compound & symmetry & case & method & remark & highest zone-center phonon [cm-1] & measured \\
\hline
orthorhombic Pb2ScVO6 & Amm2, No. 38 & - & SevenNet-l3i5+D3(BJ) (machine-learned potential) & without LO-TO splitting & 778 & - \\
Cu2ZnSiO4 & P-3m1 & - & rigid-ion Morse (force field) & without LO-TO splitting & 1098 & - \\
rock-salt indium(III) nitride & Fm-3m, No. 225 & -0.8% strain applied along the [001] axis & DFT (PBEsol) & without LO-TO splitting & 309 & InN (F-43m): highest zone-centre phonon 457 cm⁻¹ (film, Raman scattering) \\
tetragonal NbNiAl2 & I4/mmm, No. 139 & - & MACE-MPA-0 (machine-learned potential) & doubtful: it relaxed to a cell whose proportions differ from the given one's by over 8%; without LO-TO splitting & 311 & - \\